Formula, Space group, System, experiment, Method, Remark, Result
monoclinic copper germanium sulphide, Cc, -, band gap 1.59 eV (exciton photoluminescence), HISS, -, calculated smallest direct gap 2.018 eV
Ca1 Cl1 I1, C2/m, under uniaxial strain of -3% in the [001] direction, -, LDA (VWN), -, calculated smallest direct gap 3.989 eV
HfSn2S3Se3, P3m1, -, -, evGW0@r²SCAN, -, calculated smallest direct gap 2.246 eV
B3 N1 P2, Imm2, -, -, evGW@r²SCAN, -, calculated smallest direct gap 2.201 eV
GaGeTe (gallium germanium telluride), C2/m, under uniaxial strain of +0.75% in the [100] direction, -, r²SCAN+rVV10, -, calculated smallest direct gap 0.435 eV
Br6 Cs1 Ge1 Sb1, P312, using the CsSnSbBr6 cell parameters, -, HSE, -, calculated smallest direct gap 3.269 eV
Cs4TlCl5, I4, +1.2% uniaxial strain along [100], -, HSE, -, calculated smallest direct gap 5.268 eV
YScAl2N4, C2/m, "+2.4% biaxial strain in the (010) plane, other dimensions held", -, DFT-LDA, -, calculated smallest direct gap 1.346 eV
Ga3Al3TeSe2S3, P31m, +1% biaxial strain in the (0001) plane, -, TASK, -, calculated smallest direct gap 2.690 eV
anatase-type ZrO2, I41/amd, -, "ZrO2 (monoclinic, P21/c): smallest direct gap 5.3 eV (electron energy loss spectroscopy)", mBJ, -, calculated smallest direct gap 5.089 eV
Al1 B1 Cu2 Se4, I-4, under uniaxial strain of +3% in the [001] direction, -, HSEsol, -, "calculated smallest direct gap 2.669 eV; energy relative to the unstrained cell 3.882 meV/atom; uniaxial stress, positive in tension 2.284 GPa"
Be1 Cd2 S1 Te2, I-4m2, -, -, rSCAN, -, calculated smallest direct gap 1.341 eV
Ca8 N2 Sb2 Se1 Te1, Amm2, -, -, HSE, -, calculated smallest direct gap 1.882 eV
Ag2 Br2 Cl2 Hg1, C2, shear strain of +3.38% between the [001] and [010] directions, -, DD-PBE0, -, calculated smallest direct gap 3.302 eV
Al3 As2 In2 Sb3, R3m, -, -, GW (G₀W₀@r²SCAN), doubtful: the result may have an error that comes from the set-up or the analysis, calculated smallest direct gap 1.045 eV
At2 Pb1, P63mc, "+2.4% strain along the [11-20] axis, no transverse cell relaxation", -, HSE, -, calculated smallest direct gap 2.167 eV
Cl1 H1 Pb1 Se1, C2/m, -1.5% (001) biaxial strain, -, DD-r²SCANH+SOC, -, calculated smallest direct gap 2.837 eV
Br1 Cl2 H1 Rb4, P2/m, under uniaxial strain of +1% in the [100] direction, -, HSE, -, "calculated smallest direct gap 4.670 eV; energy relative to the unstrained cell 0.181 meV/atom; uniaxial stress, positive in tension 0.159 GPa"
B1 lead monotelluride, -, under uniaxial strain of +2.25% in the [110] direction, "unstrained PbTe (rocksalt, Fm-3m): smallest direct gap 0.32 eV (300 K)", DSH, -, calculated smallest direct gap 0.977 eV
Cl4 Rb3 Tl1, I4/mmm, "+3% (100) biaxial strain, out-of-plane dimension fixed", -, GGA-PBEsol, -, calculated smallest direct gap 3.750 eV
1T-stannic selenide, P-3m1, -, "smallest direct gap 1.62 eV (CdI2 type, single crystal, 300 K, forbidden direct transitions, optical absorption edge)", HSE06+D3, -, calculated smallest direct gap 1.959 eV
Mg2 O6 Sc1 Ta1, R3, -, -, GGA-PBEsol, -, calculated smallest direct gap 4.542 eV
Al1 Ga1 N2, Pmmn, "-3% (100) biaxial strain, out-of-plane dimension fixed", -, MN12-SX, -, calculated smallest direct gap 4.457 eV
Cs2 I4 Se1, I4/mmm, using the Cs2TeI4 cell parameters, -, HSE, -, calculated smallest direct gap 2.643 eV
Ag1 Ga1 Ge1 Se4, I-4, under uniaxial strain of +2.4% in the [100] direction, "unstrained Ag0.5Ga0.5Ge0.5Se2 (alloy, I-42d): band gap 2.01 eV (UV-Vis diffuse reflectance)", HSE, -, "calculated smallest direct gap 2.222 eV; energy relative to the unstrained cell 1.496 meV/atom; uniaxial stress, positive in tension 0.779 GPa"
gamma-magnesium orthogermanate, -, -, "Mg2GeO4 (spinel, Fd-3m): optical gap 5.1 eV (film, spectroscopic ellipsometry)", optB88-vdW, -, calculated smallest direct gap 3.086 eV
F4 H2 K1 Rb1, I422, under 2 GPa pressure, -, PBE0, -, calculated smallest direct gap 10.07 eV
Cd1 Mg5 S2 Se2 Te2, P1, -, -, HSE, -, calculated smallest direct gap 2.657 eV
P1 Se4 Y1, P-1, under 0.5 GPa pressure, -, GLLB-SC, -, calculated smallest direct gap 2.309 eV
2H delafossite YCuO2, -, shear strain of +2.4% between the [11-20] and [1-100] directions, -, DD-r²SCANH+SOC, -, calculated smallest direct gap 4.648 eV
Cl6 Li2 Rb1 Y1, R-3, -, -, revM06, -, calculated smallest direct gap 8.275 eV
Sb2 Se2 Te1, R3m, under uniaxial strain of -2.4% in the [1-100] direction, -, LC-ωPBE, -, calculated smallest direct gap 4.536 eV